Calculated properties

Experimentally, GaAs (P63mc) has a = 3.989, c = 6.564 Å (powder). Experimentally, GaAs (cubic, F-43m) has a density of 5307 kg/m³ (single crystal). Calculations on wurtzite gallium arsenide (P6_3mc) with PBEsol yield a cell parameter a of 4.010 angstrom, a length of lattice vector c of 6.609 angstrom, a theoretical density of 5.218 g/cm3, an average distance from each atom to its closest neighbor of 2.461 angstrom, a shortest Ga–neighbor distance in the first coordination shell of 2.461 angstrom and a distance from gallium to the furthest atom in its first coordination sphere of 2.472 angstrom. Calculations on trigonal Ag3Bi2SbSe6 (P-3m1) with r2SCAN yield a cell parameter a of 4.147 angstrom, a length of lattice vector c of 19.70 angstrom, a theoretical density of 7.567 g/cm3, an average distance from each atom to its closest neighbor of 2.884 angstrom, a shortest Sb–neighbor distance in the first coordination shell of 2.907 angstrom and a distance from antimony to the furthest atom in its first coordination sphere of 2.907 angstrom. Calculations on monoclinic ordered Mg0.25Zn0.75S0.25Se0.5Te0.25 (Pm) with PBE yield a cell parameter a of 7.147 angstrom, a lattice parameter b of 4.112 angstrom, a length of lattice vector c of 7.182 angstrom, a theoretical density of 4.479 g/cm3, an average distance from each atom to its closest neighbor of 2.480 angstrom and a conventional unit cell angle β of 109.1 degrees. With PBEsol, we obtain for monoclinic Ti3VO8 (C2/m) (+0.75% biaxial strain in the (100) plane) a cell parameter a of 9.070 angstrom, a lattice parameter b of 5.870 angstrom, a length of lattice vector c of 4.612 angstrom, a theoretical density of 4.362 g/cm3, an average distance from each atom to its closest neighbor of 1.927 angstrom and a shortest Ti–neighbor distance in the first coordination shell of 1.936 angstrom. Calculations on tetragonal Mo8CoSi2Sb4 (I-42m) with PBE yield a cell parameter a of 10.06 angstrom and a length of lattice vector c of 4.917 angstrom. Calculations on HfZrSi2O8 (I-4m2) (-1.5% biaxial strain in the (110) plane) with PBEsol yield a cell parameter a of 6.600 angstrom, a length of lattice vector c of 5.884 angstrom, a theoretical density of 5.885 g/cm3, an average distance from each atom to its closest neighbor of 1.707 angstrom, a shortest O–neighbor distance in the first coordination shell of 1.624 angstrom and a distance from oxygen to the furthest atom in its first coordination sphere of 1.626 angstrom. With r2SCAN, we obtain for tetragonal sodium bismuth sulfide (P4/mmm) (at 2 GPa) a cell parameter a of 4.017 angstrom, a length of lattice vector c of 5.480 angstrom, a theoretical density of 5.560 g/cm3, an average distance from each atom to its closest neighbor of 2.740 angstrom, a shortest Na–neighbor distance in the first coordination shell of 2.740 angstrom and a distance from sodium to the furthest atom in its first coordination sphere of 2.841 angstrom. Calculations on hexagonal ordered Ta0.2Nb0.8N (P-6m2) with PBE yield a cell parameter a of 2.958 angstrom, a length of lattice vector c of 14.43 angstrom, a theoretical density of 9.460 g/cm3 and an average distance from each atom to its closest neighbor of 2.233 angstrom. With PBE, we obtain for rhombohedral Rb2LiOs2O6 (R-3) a cell parameter a of 5.482 angstrom, a length of lattice vector c of 19.20 angstrom, a theoretical density of 6.521 g/cm3 and an average distance from each atom to its closest neighbor of 2.181 angstrom. Experiment gives ZnTe (F-43m) a density of 5.636 g/cm³ (300 K). With PBE, we obtain for ZnTe (P6422) a cell parameter a of 4.349 angstrom, a length of lattice vector c of 9.770 angstrom, a theoretical density of 6.008 g/cm3 and an average distance from each atom to its closest neighbor of 2.716 angstrom. Calculations on tetragonal FeCu3Co4Mn4Ni4 (I4mm) with PBE yield a cell parameter a of 5.766 angstrom, a length of lattice vector c of 11.13 angstrom, a theoretical density of 8.410 g/cm3, an average distance from each atom to its closest neighbor of 2.446 angstrom, a shortest Co–neighbor distance in the first coordination shell of 2.417 angstrom and a distance from cobalt to the furthest atom in its first coordination sphere of 2.931 angstrom. With PBE, we obtain for orthorhombic Fe4Co3Ni (Cmmm) a cell parameter a of 5.665 angstrom, a lattice parameter b of 11.27 angstrom, a length of lattice vector c of 2.880 angstrom, a theoretical density of 8.290 g/cm3, an average distance from each atom to its closest neighbor of 2.457 angstrom and a shortest Ni–neighbor distance in the first coordination shell of 2.476 angstrom. Calculations on rhombohedral ordered CdS0.5Se0.5 (R3m) (+2% biaxial strain in the (0001) plane) with PBEsol yield a cell parameter a of 4.285 angstrom, a length of lattice vector c of 20.26 angstrom, a theoretical density of 5.196 g/cm3, an average distance from each atom to its closest neighbor of 2.563 angstrom, a shortest S–neighbor distance in the first coordination shell of 2.526 angstrom and a distance from sulfur to the furthest atom in its first coordination sphere of 2.573 angstrom. As measured, Lu2Ti2O7 (Fd-3m) at ambient pressure has a = 10.026 Å (X-ray diffraction) and a density of 7290 kg/m³. Calculations on pyrochlore lutetium titanate (at 8 GPa) with PBEsol yield a cell parameter a of 9.855 angstrom, a theoretical density of 7.741 g/cm3, an average distance from each atom to its closest neighbor of 1.983 angstrom, a shortest Ti–neighbor distance in the first coordination shell of 1.927 angstrom, a distance from titanium to the furthest atom in its first coordination sphere of 1.927 angstrom and a volumetric strain of -3.632 %. With r²SCAN+D3(BJ), we obtain for trigonal In2SSe2 (P-3m1) (-1% biaxial strain in the (0001) plane) a cell parameter a of 3.866 angstrom, a length of lattice vector c of 9.470 angstrom, a theoretical density of 5.686 g/cm3, an average distance from each atom to its closest neighbor of 2.663 angstrom, a shortest In–neighbor distance in the first coordination shell of 2.617 angstrom and a distance from indium to the furthest atom in its first coordination sphere of 2.845 angstrom. In the lab, unstrained CuO (C2/c) shows a density of 6.45 g/cm³ (298 K). With PBEsol, we obtain for tetragonal cupric oxide (P4_2/mmc) (-1.2% biaxial strain in the (001) plane) a cell parameter a of 2.862 angstrom, a length of lattice vector c of 5.151 angstrom, a theoretical density of 6.259 g/cm3, an average distance from each atom to its closest neighbor of 1.925 angstrom, a shortest Cu–neighbor distance in the first coordination shell of 1.925 angstrom and a distance from copper to the furthest atom in its first coordination sphere of 1.925 angstrom. Calculations on hexagonal CaPt2Al9 (P6/mmm) (+1% biaxial strain in the (0001) plane) with PBE yield a cell parameter a of 8.294 angstrom, a length of lattice vector c of 3.896 angstrom, a theoretical density of 4.816 g/cm3, an average distance from each atom to its closest neighbor of 2.647 angstrom, a shortest Ca–neighbor distance in the first coordination shell of 3.487 angstrom and a distance from calcium to the furthest atom in its first coordination sphere of 3.487 angstrom. Calculations on tetragonal ScNiO3 (P4mm) (at 4.5 GPa) with PBEsol yield a cell parameter a of 3.553 angstrom, a length of lattice vector c of 3.994 angstrom, a theoretical density of 4.996 g/cm3, an average distance from each atom to its closest neighbor of 1.891 angstrom, a shortest O–neighbor distance in the first coordination shell of 1.805 angstrom and a distance from oxygen to the furthest atom in its first coordination sphere of 1.895 angstrom. Calculations on BiInTa2Se8 (P2) (at 0.5 GPa) with PBE+D3(BJ) yield a cell parameter a of 5.806 angstrom, a lattice parameter b of 7.839 angstrom, a length of lattice vector c of 6.436 angstrom, a theoretical density of 7.469 g/cm3, an average distance from each atom to its closest neighbor of 2.616 angstrom and a shortest Bi–neighbor distance in the first coordination shell of 2.834 angstrom. With r2SCAN, we obtain for WMoN2 (P-6m2) (P-6m2 order with 25% unlike pairs) a cell parameter a of 2.860 angstrom, a length of lattice vector c of 5.765 angstrom, a theoretical density of 12.52 g/cm3 and an average distance from each atom to its closest neighbor of 2.174 angstrom. Calculations on orthorhombic CoNiAl2 (Pmm2) with PBE yield a cell parameter a of 2.693 angstrom, a lattice parameter b of 3.655 angstrom, a length of lattice vector c of 5.047 angstrom, a theoretical density of 5.735 g/cm3, an average distance from each atom to its closest neighbor of 2.453 angstrom and a shortest Al–neighbor distance in the first coordination shell of 2.446 angstrom. With PBE, we obtain for FeCr2S2Se2 (C2/m) (+1.6% biaxial strain in the (001) plane) a cell parameter a of 12.87 angstrom, a lattice parameter b of 3.548 angstrom, a length of lattice vector c of 6.157 angstrom, a theoretical density of 5.095 g/cm3, an average distance from each atom to its closest neighbor of 2.452 angstrom and a shortest Se–neighbor distance in the first coordination shell of 2.483 angstrom. Calculations on orthorhombic NiVBi2O8 (Imm2) with PBE+U yield a cell parameter a of 6.791 angstrom, a lattice parameter b of 6.917 angstrom and a length of lattice vector c of 6.434 angstrom. Calculations on tetragonal RuCoSi4 (P4/mmm) with PBE yield a cell parameter a of 3.760 angstrom, a length of lattice vector c of 5.911 angstrom, a theoretical density of 5.413 g/cm3, an average distance from each atom to its closest neighbor of 2.337 angstrom, a shortest Si–neighbor distance in the first coordination shell of 2.308 angstrom and a distance from silicon to the furthest atom in its first coordination sphere of 2.679 angstrom. With r2SCAN, we obtain for monoclinic Na2CoSnO4 (C2/m) (-1% biaxial strain in the (001) plane) a cell parameter a of 10.70 angstrom, a lattice parameter b of 3.082 angstrom, a length of lattice vector c of 5.493 angstrom, a theoretical density of 5.348 g/cm3, an average distance from each atom to its closest neighbor of 2.152 angstrom and a shortest Co–neighbor distance in the first coordination shell of 2.104 angstrom. Calculations on tetragonal SrMnSi2 (I4/mmm) (at 4 GPa) with PBE yield a cell parameter a of 3.751 angstrom, a length of lattice vector c of 22.80 angstrom, a theoretical density of 4.114 g/cm3, an average distance from each atom to its closest neighbor of 2.611 angstrom, a shortest Sr–neighbor distance in the first coordination shell of 3.140 angstrom and a distance from strontium to the furthest atom in its first coordination sphere of 3.751 angstrom. With r2SCAN, we obtain for tetragonal Ba2Sn2O5Te (I422) (at 2 GPa) a cell parameter a of 6.075 angstrom, a length of lattice vector c of 9.482 angstrom, a theoretical density of 6.830 g/cm3, an average distance from each atom to its closest neighbor of 2.370 angstrom and a Ba-site bond length averaged over the 8 nearest neighbours of 3.051 angstrom. Calculations on orthorhombic MnFeNi2 (Pmmm) (-1% biaxial strain in the (100) plane) with PBE yield a cell parameter a of 2.647 angstrom, a lattice parameter b of 3.397 angstrom, a length of lattice vector c of 5.204 angstrom, a theoretical density of 8.099 g/cm3, an average distance from each atom to its closest neighbor of 2.510 angstrom and a shortest Mn–neighbor distance in the first coordination shell of 2.528 angstrom. With PBE, we obtain for rhombohedral La2ScAlO6 (R-3) (+0.8% biaxial strain in the (0001) plane) a cell parameter a of 5.662 angstrom, a length of lattice vector c of 13.47 angstrom, a theoretical density of 5.937 g/cm3, an average distance from each atom to its closest neighbor of 2.058 angstrom, a shortest O–neighbor distance in the first coordination shell of 1.946 angstrom and a distance from oxygen to the furthest atom in its first coordination sphere of 2.102 angstrom. In the lab, CoCl2 (R-3m) shows a = 3.54 Å (CdCl2 type) and a density of 3.36 g/cm³ (hexagonal, 298 K). Calculations on CdCl2-type cobalt(II) chloride with rVV10 yield a cell parameter a of 3.562 angstrom, a length of lattice vector c of 17.05 angstrom, a theoretical density of 3.453 g/cm3 and an average distance from each atom to its closest neighbor of 2.455 angstrom. Calculations on trigonal LaY3O6 (P3m1) with PBEsol yield a cell parameter a of 3.710 angstrom, a length of lattice vector c of 11.69 angstrom, a theoretical density of 5.977 g/cm3 and an average distance from each atom to its closest neighbor of 2.297 angstrom. With PBEsol, we obtain for tetragonal SrPbRu2O6 (I-42m) a cell parameter a of 5.495 angstrom, a length of lattice vector c of 7.940 angstrom, a theoretical density of 8.215 g/cm3 and an average distance from each atom to its closest neighbor of 2.090 angstrom.